vdW-DF-cx gives PtPdNi4 (space group F-43m) a density of states within about 0.4 eV of the Fermi level of 1.771 states/eV per atom, a spin polarisation near the Fermi level of -49.84 % and a largest spin moment on one atom of 0.621 μB.
DFT (r2SCAN) gives a P_N center (3-fold site) in BaHf3N4 (space group P63/mmc) (on 1 of 24 sublattice sites) (remark: doubtful) a substitution energy of 2.19 eV.
DFT (PBEsol) predicts that the (001) surface of Ru5Pt4 (space group I4/mmm) (7.6 Å film) has a surface energy of 2.95 J/m².
hybrid DFT (HSE06) gives HfAuIn (space group F-43m) a calculated widest gap near the Fermi level of 0.654 eV and a calculated gap between filled and empty levels of 0.654 eV.
HSE06+D3(BJ) predicts that a two-dimensional structure of Hf2TiTe6 (space group R-3) (N = 2 layers) has a work function of 4.78 eV.
r²SCAN+D3(BJ) predicts that Ti2Sn3SSe9 (space group P1) has a density of states within about 0.4 eV of the Fermi level of 0.315 states/eV per atom.
optB86b-vdW gives AuAgBiSe3 (space group P21/m) a density of states within about 0.4 eV of the Fermi level of 0.413 states/eV per atom.
DFT (r2SCAN) predicts that a Ga_Zn center in cubic antiperovskite Fe3ZnC (on 1 of 8 sublattice sites) has a substitution energy of -0.27 eV.
DFT (r2SCAN) gives a (001) slab of Pd3AuCu (space group C2/c) (t_film = 8.9 Å) a mean distance to the nearest neighbour of 2.698 Å, a distance between the film's outermost nuclei of 6.885 Å and a shortest distance between two atoms of 2.667 Å.
DFT (r2SCAN) gives a (11-20) slab of YInSn (space group P3m1) (t_film = 11.4 Å) a mean distance to the nearest neighbour of 2.997 Å, a distance between the film's outermost nuclei of 10.08 Å and a shortest distance between two atoms of 2.860 Å.
DFT-LDA gives Hf substituting for Al in RuAl2 (space group Fddd) (1 in 16) a calculated widest gap near the Fermi level of 0.234 eV and a calculated gap between filled and empty levels of 0.000 eV. In the lab, undoped RuAl2 (Fddd) shows a band gap of 0.3 eV (polycrystal, 95% dense, Arrhenius fit of resistivity above 500 K).
DFT (r2SCAN) gives Pt3PdCo2Si6 (space group Pmm2) a calculated band gap of 0.00 eV.